First-principles data

Crystal & Symmetry & expt. & Method & Result \\
\hline
SnIn2MnCl6 & R-3 & - & r2SCAN+U+rVV10 shifted to the HSE06 gap & long-wavelength refractive index 2.11; optical dielectric constant 4.43; real part of the complex refractive index at 589 nm 2.20; optical anisotropy Δn in the long-wavelength limit 0.047; optical birefringence at 589 nm 0.046; constringence 15 \\
Bi2Au3K2Fr & R-3m & - & r2SCAN+rVV10 shifted to the HSE06 gap & long-wavelength refractive index 3.34; optical dielectric constant 11.2; real part of the complex refractive index at 589 nm 4.25; optical anisotropy Δn in the long-wavelength limit 0.193; optical birefringence at 589 nm 0.372; E_onset (direct absorption, α = 1/μm) 1.39 eV \\
FeMn3Cl8 & C2/m & - & r2SCAN+U+rVV10 shifted to the HSE06 gap & long-wavelength refractive index 1.84; optical dielectric constant 3.39; real part of the complex refractive index at 589 nm 1.87; optical anisotropy Δn in the long-wavelength limit 0.055; optical birefringence at 589 nm 0.060; constringence 38 \\
Rb2CuCl4·2H2O & P4_2/mnm & refractive index 1.621 (at 589 nm, along c, grain immersion in white light) & r2SCAN shifted to the HSE06 gap & long-wavelength refractive index 1.62; optical dielectric constant 2.64; real part of the complex refractive index at 589 nm 1.65; optical anisotropy Δn in the long-wavelength limit 0.018; optical birefringence at 589 nm 0.019; constringence 35 \\
KOsONCl5 & P21/m & - & r2SCAN+rVV10 shifted to the HSE06 gap & long-wavelength refractive index 2.06; optical dielectric constant 4.26; real part of the complex refractive index at 589 nm 2.34; optical anisotropy Δn in the long-wavelength limit 0.170; optical birefringence at 589 nm 0.805; E_onset (direct absorption, α = 1/μm) 2.04 eV \\
UTlCl6 & C2/m & - & r2SCAN+U shifted to the HSE06 gap & long-wavelength refractive index 1.87; optical dielectric constant 3.50; real part of the complex refractive index at 589 nm 1.93; optical anisotropy Δn in the long-wavelength limit 0.043; optical birefringence at 589 nm 0.049; constringence 19 \\
NpAuCsTe3 & Cmcm & - & r2SCAN+rVV10 shifted to the HSE06 gap & long-wavelength refractive index 2.90; optical dielectric constant 8.43; real part of the complex refractive index at 589 nm 3.00; optical anisotropy Δn in the long-wavelength limit 0.506; optical birefringence at 589 nm 0.610; E_onset (direct absorption, α = 1/μm) 1.51 eV \\
Y4TeSe5 & C2/m & - & r2SCAN+rVV10 shifted to the HSE06 gap & long-wavelength refractive index 2.59; optical dielectric constant 6.71; real part of the complex refractive index at 589 nm 2.83; optical anisotropy Δn in the long-wavelength limit 0.135; optical birefringence at 589 nm 0.166; E_onset (direct absorption, α = 1/μm) 2.36 eV \\
NiTc2O8 & P-3m1 & - & r2SCAN+U+rVV10 shifted to the HSE06 gap & long-wavelength refractive index 2.14; optical dielectric constant 4.58; real part of the complex refractive index at 589 nm 2.24; optical anisotropy Δn in the long-wavelength limit 0.016; optical birefringence at 589 nm 0.026; constringence 16 \\
Y2O3 & Pbca & Y2O3 (Ia-3): refractive index 1.859 (at 4000 nm, 295 K), electronic permittivity 3.7 (square of refractive index) & r2SCAN shifted to the HSE06 gap & long-wavelength refractive index 1.93; optical dielectric constant 3.71; real part of the complex refractive index at 589 nm 1.96; optical anisotropy Δn in the long-wavelength limit 0.025; optical birefringence at 589 nm 0.027; constringence 43 \\
VZnTlF6 & Imma & - & r2SCAN+U shifted to the HSE06 gap & long-wavelength refractive index 1.58; optical dielectric constant 2.50; real part of the complex refractive index at 589 nm 1.60; optical anisotropy Δn in the long-wavelength limit 0.019; optical birefringence at 589 nm 0.020; constringence 52 \\
VMgF6 & C2/m & - & r2SCAN+U shifted to the HSE06 gap & long-wavelength refractive index 1.52; optical dielectric constant 2.31; real part of the complex refractive index at 589 nm 1.54; optical anisotropy Δn in the long-wavelength limit 0.021; optical birefringence at 589 nm 0.021; constringence 34 \\
In2Zn2O5 & P6_3/mmc & In2Zn2O5 (phase not stated): refractive index 2.4 (film, approximate value) & r2SCAN shifted to the HSE06 gap & long-wavelength refractive index 1.98; optical dielectric constant 3.94; real part of the complex refractive index at 589 nm 2.09; optical anisotropy Δn in the long-wavelength limit 0.034; optical birefringence at 589 nm 0.035; E_onset (direct absorption, α = 1/μm) 2.53 eV \\
C17H12O5 & P2_1 & - & r2SCAN+rVV10 shifted to the HSE06 gap & long-wavelength refractive index 1.88; optical dielectric constant 3.54; real part of the complex refractive index at 589 nm 1.98; optical anisotropy Δn in the long-wavelength limit 0.416; optical birefringence at 589 nm 0.509; constringence 10 \\
C5H5NIBr & P-1 & - & r2SCAN+rVV10 shifted to the HSE06 gap & long-wavelength refractive index 1.90; optical dielectric constant 3.62; real part of the complex refractive index at 589 nm 1.99; optical anisotropy Δn in the long-wavelength limit 0.442; optical birefringence at 589 nm 0.508; constringence 12 \\
VTi4O8 & P1 & - & r2SCAN+U shifted to the HSE06 gap & long-wavelength refractive index 2.64; optical dielectric constant 6.98; real part of the complex refractive index at 589 nm 3.06; optical anisotropy Δn in the long-wavelength limit 0.450; optical birefringence at 589 nm 0.925; E_onset (direct absorption, α = 1/μm) 1.44 eV \\
OsGdSr2O6 & P2_1/c & - & r2SCAN shifted to the HSE06 gap & long-wavelength refractive index 2.16; optical dielectric constant 4.65; real part of the complex refractive index at 589 nm 2.28; optical anisotropy Δn in the long-wavelength limit 0.035; optical birefringence at 589 nm 0.078; E_onset (direct absorption, α = 1/μm) 2.80 eV \\
Ta6Sr3Si4O26 & P-62m & - & r2SCAN shifted to the HSE06 gap & long-wavelength refractive index 1.89; optical dielectric constant 3.58; real part of the complex refractive index at 589 nm 1.93; optical anisotropy Δn in the long-wavelength limit 0.100; optical birefringence at 589 nm 0.115; constringence 33 \\
W2ZrO8 & P2_13 & - & r2SCAN shifted to the HSE06 gap & long-wavelength refractive index 1.87; optical dielectric constant 3.48; real part of the complex refractive index at 589 nm 1.91; constringence 29; E_onset (direct absorption, α = 1/μm) 5.27 eV; calculated onset–gap separation (E_onset − E_gap) 0.07 eV \\
ScGe2TaO8 & I-4m2 & - & r2SCAN shifted to the HSE06 gap & long-wavelength refractive index 1.99; optical dielectric constant 3.96; real part of the complex refractive index at 589 nm 2.02; optical anisotropy Δn in the long-wavelength limit 0.092; optical birefringence at 589 nm 0.095; constringence 40 \\
GaAuS2 & R-3m & - & r2SCAN shifted to the HSE06 gap & long-wavelength refractive index 2.77; optical dielectric constant 7.69; real part of the complex refractive index at 589 nm 3.03; optical anisotropy Δn in the long-wavelength limit 0.303; optical birefringence at 589 nm 0.258; E_onset (direct absorption, α = 1/μm) 2.46 eV \\
Al2Sr2SiO7 & P2_1 & - & r2SCAN shifted to the HSE06 gap & long-wavelength refractive index 1.65; optical dielectric constant 2.71; real part of the complex refractive index at 589 nm 1.66; optical anisotropy Δn in the long-wavelength limit 0.008; optical birefringence at 589 nm 0.008; constringence 65 \\
C6H12CuN4OS2 & Cc & - & r2SCAN+rVV10 shifted to the HSE06 gap & long-wavelength refractive index 1.70; optical dielectric constant 2.91; real part of the complex refractive index at 589 nm 1.74; optical anisotropy Δn in the long-wavelength limit 0.168; optical birefringence at 589 nm 0.187; constringence 31 \\
K2PbI4 & Cmmm & - & r2SCAN+rVV10 shifted to the HSE06 gap & long-wavelength refractive index 1.96; optical dielectric constant 3.83; real part of the complex refractive index at 589 nm 2.05; optical anisotropy Δn in the long-wavelength limit 0.051; optical birefringence at 589 nm 0.068; constringence 14 \\
K8Sb2Po & Immm & - & r2SCAN shifted to the HSE06 gap+SOC & long-wavelength refractive index 2.43; optical dielectric constant 5.90; real part of the complex refractive index at 589 nm 2.85; optical anisotropy Δn in the long-wavelength limit 0.039; optical birefringence at 589 nm 0.085; E_onset (direct absorption, α = 1/μm) 1.09 eV \\
ErPaMoO6 & P42nm & - & r2SCAN shifted to the HSE06 gap & long-wavelength refractive index 2.23; optical dielectric constant 4.98; real part of the complex refractive index at 589 nm 2.35; optical anisotropy Δn in the long-wavelength limit 0.162; optical birefringence at 589 nm 0.122; E_onset (direct absorption, α = 1/μm) 1.84 eV \\
CrCuKCl6 & C2 & - & r2SCAN+U+rVV10 shifted to the HSE06 gap & long-wavelength refractive index 1.79; optical dielectric constant 3.21; real part of the complex refractive index at 589 nm 1.84; optical anisotropy Δn in the long-wavelength limit 0.126; optical birefringence at 589 nm 0.159; constringence 19 \\
ReNa2N3 & Cmc2_1 & - & r2SCAN shifted to the HSE06 gap & long-wavelength refractive index 2.21; optical dielectric constant 4.89; real part of the complex refractive index at 589 nm 2.35; optical anisotropy Δn in the long-wavelength limit 0.109; optical birefringence at 589 nm 0.129; constringence 9.8 \\
K5H3S5O14 & C2/m & - & r2SCAN shifted to the HSE06 gap & long-wavelength refractive index 1.56; optical dielectric constant 2.44; real part of the complex refractive index at 589 nm 1.58; optical anisotropy Δn in the long-wavelength limit 0.047; optical birefringence at 589 nm 0.060; constringence 48 \\
Na2CsP & Pmmn & - & r2SCAN+rVV10 shifted to the HSE06 gap & long-wavelength refractive index 2.50; optical dielectric constant 6.25; real part of the complex refractive index at 589 nm 2.95; optical anisotropy Δn in the long-wavelength limit 0.195; optical birefringence at 589 nm 0.461; E_onset (direct absorption, α = 1/μm) 1.26 eV \\
V2TiBaO8 & P-3m1 & - & r2SCAN shifted to the HSE06 gap & long-wavelength refractive index 2.04; optical dielectric constant 4.17; real part of the complex refractive index at 589 nm 2.12; optical anisotropy Δn in the long-wavelength limit 0.042; optical birefringence at 589 nm 0.036; constringence 19 \\
RbNaPu2Cl8 & P2/m & - & r2SCAN+rVV10 shifted to the HSE06 gap & long-wavelength refractive index 1.65; optical dielectric constant 2.72; real part of the complex refractive index at 589 nm 1.67; optical anisotropy Δn in the long-wavelength limit 0.072; optical birefringence at 589 nm 0.078; constringence 49 \\